LaGe2TaO8 (space group I-4m2) / DFT (PBE) / average volume per atom: 13.0 Å^3/atom
AuSbS₂ (space group P3m1) / PW91 / average volume per atom: 26.8 Å^3/atom
Hf-Nb-Ga compound Hf₃Nb₂Ga₃ (space group P6₃/mcm) / PET-OMat-S (machine-learned potential) / average volume per atom: 18.7 Å^3/atom [experiment: volume 18.30 Å³/atom (diffraction)]
Cu₂HOI (space group Pnma) / DFT (r2SCAN) / average volume per atom: 17.7 Å^3/atom
In2Ga2AlAs5 (space group Imm2), Imm2 order with 40% unlike pairs / DFT (PBEsol) / average volume per atom: 24.8 Å^3/atom
ordered BaZr₀.₅Ti₀.₅O₃ (space group Fm-3m), +2% [001] uniaxial strain / rigid-ion Morse (force field) / average volume per atom: 13.8 Å^3/atom
TiHfCN (space group P4/mmm) / MACE-MPA-0 (machine-learned potential) / average volume per atom: 11.0 Å^3/atom
matlockite-type BaFI (space group P4/nmm) / DFT (PBE) / average volume per atom: 30.4 Å^3/atom [experiment: volume 28.74 Å³/atom (diffraction)]
strontium lead ruthenium oxide SrPbRu₂O₆ (space group I-42m), ε_biax = -1% in the (110) plane / DFT (PBEsol) / average volume per atom: 11.9 Å^3/atom
Co-Ni-Al compound CoNiAl₂ (space group P4/mmm), under an applied pressure of 3 GPa / PET-OMAD-S (machine-learned potential) / average volume per atom: 11.3 Å^3/atom
magnesium copper oxide MgCu₃O₄ (space group P-43m), under an applied pressure of 16 GPa / vdW-DF-cx (remark: doubtful) / average volume per atom: 10.4 Å^3/atom
Sr₂Ti₂P₂OF₂ (space group I4/mmm) / DFT (PBEsol) / average volume per atom: 16.5 Å^3/atom
B2NP (space group P3m1), +0.5% uniaxial strain along [1-100] / DFT (PBEsol) / average volume per atom: 8.7 Å^3/atom
ordered Mg₀.₃₇₅Zn₀.₆₂₅S (space group Pm), ε_biax = -2% in the (100) plane / PET-OMAD-S (machine-learned potential) / average volume per atom: 20.0 Å^3/atom
Na2VMo2O8 (space group P-1) / PBE+U / average volume per atom: 12.2 Å^3/atom
LuVHg (space group Fmm2), -2% biaxial strain in the (010) plane / MACE-MPA-0 (machine-learned potential) / average volume per atom: 20.4 Å^3/atom
ruthenium tungsten niobium oxide RuW₂NbO₈ (space group Cmmm), under an applied pressure of 6 GPa / PET-MAD-S 1.6 (machine-learned potential) / average volume per atom: 10.9 Å^3/atom
Co-Au-In-Bi compound CoAuInBi (space group Pmn2₁) / DFT (PBEsol) / average volume per atom: 19.9 Å^3/atom
SnSiO4 (space group P21/c) / PBEsol+U / average volume per atom: 10.0 Å^3/atom
barium titanium tin oxide Ba₂TiSnO₆ (space group P4/mmm), ε_biax = -0.8% in the (100) plane / DFT (PBE) / average volume per atom: 13.6 Å^3/atom
BaSi₆N₈ (space group Imm2), ε_biax = -1% in the (100) plane / DFT (PBE) / average volume per atom: 12.1 Å^3/atom
rock-salt LaTe (space group Fm-3m) / PET-OMat-S (machine-learned potential) / average volume per atom: 34.1 Å^3/atom [experiment: volume 32.91 Å³/atom (diffraction)]
ordered Ge₀.₂₅Si₀.₇₅O₂ (space group P3) / rigid-ion Morse (force field) / average volume per atom: 17.6 Å^3/atom
CsCl-type LaZn (space group Pm-3m) / DFT (r2SCAN) / average volume per atom: 26.4 Å^3/atom [experiment: volume 26.37 Å³/atom (diffraction)]
ordered Zn₀.₅Hg₀.₅S₀.₅Se₀.₅ (space group Pmm2), ε_biax = -3% in the (001) plane / DFT (PBEsol) / average volume per atom: 23.3 Å^3/atom
PbTe (space group P63/mmc) / DFT (PBE) / average volume per atom: 43.6 Å^3/atom [experiment: PbTe (Fm-3m): volume 33.90 Å³/atom (diffraction)]
B4 MgO / PBE+D3(BJ) / average volume per atom: 12.2 Å^3/atom [experiment: MgO (Fm-3m): volume 9.35 Å³/atom (300 K, diffraction)]
KBe₂BO₃F₂ (space group R32), under an applied pressure of 20 GPa / PET-OMat-S (machine-learned potential) / average volume per atom: 8.4 Å^3/atom [experiment: KBe2BO3F2 (R32) at ambient pressure: volume 11.78 Å³/atom (diffraction)]
cadmium bismuth chloride Cd₂BiCl (space group R-3m) / DFT (PBE) / average volume per atom: 29.2 Å^3/atom
sodium titanium oxide Na₂TiO₃ (space group C2/c), +1% [001] uniaxial strain / PET-OMAD-S (machine-learned potential) / average volume per atom: 11.0 Å^3/atom
potassium magnesium yttrium nitride KMgYN₂ (space group P-4m2), under an applied pressure of 1 GPa / TPSS / average volume per atom: 21.4 Å^3/atom
KInP₂S₇ (space group C2), ε_biax = +3% in the (010) plane / MACE-MPA-0 (machine-learned potential) / average volume per atom: 27.5 Å^3/atom [experiment: unstrained KInP2S7 (C2): volume 24.74 Å³/atom (diffraction)]